Calculated properties

rock-salt NbC (space group Fm-3m) by DFT-PBEsol -> density of states N(E) averaged over approximately EF ± 0.2 eV 0.358 states/eV per atom, ⟨vF⟩ 8.242 10⁵ m/s, G_Hill 217.0 GPa, isotropic Young's modulus in the Voigt–Reuss–Hill (VRH) scheme 531.7 GPa, single-crystal elastic constant C11 720.4 GPa, single-crystal elastic constant C12 123.2 GPa; vs experiment: shear modulus = 188 GPa (B1, 300 K), Young's modulus = 580 GPa, C11 = 620 GPa (rock salt, single crystal), C12 = 200 GPa (rock salt, single crystal)
Sr₃MgPtO₆ (strontium magnesium platinum oxide) (space group R-3c) by MACE-MPA-0 (machine-learned potential) -> mean atomic volume 14.0 Å³/atom; vs experiment: volume = 13.56 Å³/atom (293 K, diffraction)
Co2As (space group P4/nmm) by DFT (LDA) (remark: doubtful: it includes the strain energy of another functional's geometry) -> formation energy from the elements -0.22 eV atom⁻¹; vs experiment: Co2As (phase not stated): formation enthalpy = -13.5 kcal/mol (298 K)
VCo2Si (space group Fm-3m) by WC -> net magnetization 0.68 μB per atom